Calculated properties

Calculations on C16H8F6O6S2 [P-1] (at 0.5 GPa) with HSE06+D3 (remark: doubtful) yield a harmonic average of the effective mass of holes over crystal directions of 2.915 m0. Calculations on HfFe4Pd [F-43m] with r2SCAN yield a K_0 of 163 GPa. Experimentally, Se (R-3) at ambient pressure has a volume of 27.51 Å³/atom (diffraction). Calculations on rhombohedral Se [R-3] (at 1.5 GPa) with PET-OMat-S+D3(BJ) (machine-learned potential) yield an atomic volume of 24.3 Å^3/atom. Experimentally, unstrained GaAs (F-43m) has a volume of 22.59 Å³/atom (diffraction). Calculations on SC16 GaAs (-3% uniaxial deformation along [111]) with r2SCAN yield an atomic volume of 20.7 Å^3/atom. With SevenNet-0 (machine-learned potential), we obtain for AgPt8 [I4/mmm] a lowest zone-centre optic mode frequency (negative when imaginary) of -32.43 1/cm. Calculations on C4H12Cl2CuN20 [P4nc] with r²SCAN+D3(BJ)-ATM yield a theoretical bandgap of 1.44 eV. With PBEsol, we obtain for Nd2InGa [P4/mmm] (on the lattice of La2InGa) a magnetization M of 1.86 μB per atom. Calculations on Ge3Si2C [P3m1] (uniaxially strained by +3% along [0001], zero transverse strain) with PBEsol yield an electronic DOS in a window of about ±0.4 eV centered on the Fermi energy of 0.185 states/eV per atom, a ΔE vs. the undeformed cell of 10.83 meV atom⁻¹ and an axial stress under uniaxial loading (tensile positive) of 6.314 GPa. In the lab, SrCl2 (Fm-3m) shows a density of 3.052 g/cm³ (fluorite, 300 K, X-ray) and a = 7 Å (cubic). With HSE06+D3, we obtain for fluorite-type SrCl2 [Fm-3m] a crystallographic density D_x of 3.108 g/cc, an average nearest-neighbor distance ⟨d_NN⟩ of 3.019 Å, a lattice constant a of 6.971 Å and a minimum nearest-neighbour distance for Sr of 3.019 Å. With r²SCAN-L, we obtain for V4GaC2As [P-6m2] an electronic DOS in a window of about ±0.2 eV centered on the Fermi energy of 0.573 states/eV per atom. Calculations on CaIn2Te4 [I422] (-4.5% biaxial strain in the (001) plane) with PBEsol yield a theoretical bandgap of 0.33 eV. With mBEEF, we obtain for LiAu6Fe2 [C2/m] (lattice fixed to that of Fe2Au6Cu) an electronic DOS in a window of about ±0.2 eV centered on the Fermi energy of 0.593 states/eV per atom, a spin polarisation of the electronic states near the Fermi level of -59.67 % and a largest atomic spin magnetic moment of 3.299 Bohr magnetons. With HSE06, we obtain for Al2InSc3N6 [Amm2] (+2.4% uniaxial deformation along [010]) a theoretical smallest valence-to-conduction band gap at the same k-point of 1.890 eV, a ΔE vs. the undeformed cell of 4.852 meV atom⁻¹ and an axial stress under uniaxial loading (tensile positive) of 6.024 GPa. In experiments on unstrained V (Im-3m), the volume is 13.89 Å³/atom (diffraction). Calculations on V [Im-3m] (-2% biaxial strain in the (111) plane) with r2SCAN yield an atomic volume of 13.1 Å^3/atom. Experiment gives CaSi2 (P-3m1) a volume of 22.25 Å³/atom (diffraction). Calculations on 3R-CaSi2 [R-3m] with TM yield an atomic volume of 21.9 Å^3/atom. With r2SCAN, we obtain for Nb2Ta2Ti2C3 [C2/m] (-0.75% uniaxial deformation along [100]) a first-shell C bond distance (max.) of 2.200 Å and a mean transverse normal strain of 0.288 %. Calculations on SnHfSSe3 [Pm] with BEEF-vdW yield an atomic volume of 28.5 Å^3/atom. With LDA, we obtain for Co3Re [P63/mmc] (lattice fixed to that of ReIr3) a spin polarisation of the electronic states near the Fermi level of -14.73 % and a largest atomic spin magnetic moment of 0.655 Bohr magnetons. Calculations on C7H5Br2NO2 [P-1] (-1% uniaxial deformation along [010]) with r²SCAN+rVV10 yield a theoretical smallest valence-to-conduction band gap at the same k-point of 2.956 eV. Calculations on Y8C2BiP3 [Amm2] with PET-OMat-S (machine-learned potential) yield an atomic volume of 23.4 Å^3/atom. With LDA, we obtain for CoRh4Ru3 [Amm2] (remark: doubtful: it includes the strain energy of another functional's geometry) a formation energy per atom of 0.10 eV atom⁻¹. With PBEsol+DMFT, we obtain for VZr2Hf3N6 [P3m1] ((0001) biaxial strain, ε = +2%) a maximum PM-phase persistent d-shell moment of 1.201 Bohr magnetons, a maximum short-time (τ = 0) d-shell moment of 2.053 Bohr magnetons and a quasiparticle mass enhancement of 1.893. With r²SCAN+rVV10, we obtain for NiV6P [Pm-3] a magnetization M of 0.38 μB per atom. With WC, we obtain for CuPTe3 [P42/mnm] (remark: doubtful: it includes the strain energy of another functional's geometry) a formation energy per atom of 0.10 eV atom⁻¹.